DFT results

Si2B7P7 [R3m], (10-17) surface by DFT-r2SCAN (remark: may be polar) → γ_surf 1.85 J/m2
monoclinic Ga2Se3 by DFT-HSE06 → calculated smallest valence-to-conduction band separation at the same k-point 2.10 eV, density 4.90 g/cm³, E_compound − E_competing phases -16 meV/atom [measured: band gap = 2.28 eV (optical absorption edge)]